| Compound | Space group | Case | Method | Result | expt. |
|---|---|---|---|---|---|
| ErTiGe | P4/nmm | - | WC | density of states N(E) averaged over approximately E_F ± 0.2 eV 6.140 states/eV per atom; spin polarization ratio near the Fermi energy -85.22 %; highest spin moment of any atom 2.507 Bohr magnetons | ordered moment = 8.6 μB (for Er, 2 K, neutron powder diffraction) |
| hexagonal Co₃Ta₂Si | P6₃/mmc | (101̄0) face, 8.3 Å slab | PBEsol | density of states N(E) averaged over approximately E_F ± 0.2 eV 1.117 states/eV per atom | - |